AlNbO4 (F-43m) by PBEsol (remark: without LO-TO splitting) -> maximum zone-center phonon frequency (no LO-TO splitting) 1029 cm-1
Na₂SrOsO₆ (Fm3̄m) by r²SCAN+D3(BJ) (remark: without LO-TO splitting) -> maximum zone-center phonon frequency (no LO-TO splitting) 892 cm-1
wurtzite AlSb, (0001) biaxial strain, ε = -2.25% by PBEsol (remark: without LO-TO splitting) -> maximum zone-center phonon frequency (no LO-TO splitting) 329 cm-1; vs experiment: unstrained AlSb (F-43m): highest zone-centre phonon = 319 cm⁻¹ (infrared reststrahlen reflectivity)
h-BN (P6₃/mmc), -0.5% [112̄0] uniaxial strain by r²SCAN+rVV10 (remark: without LO-TO splitting) -> maximum zone-center phonon frequency (no LO-TO splitting) 1377 cm-1; vs experiment: unstrained BN (hexagonal, AA' stacking, P63/mmc): highest zone-centre phonon = 1366 cm⁻¹ (Raman spectroscopy)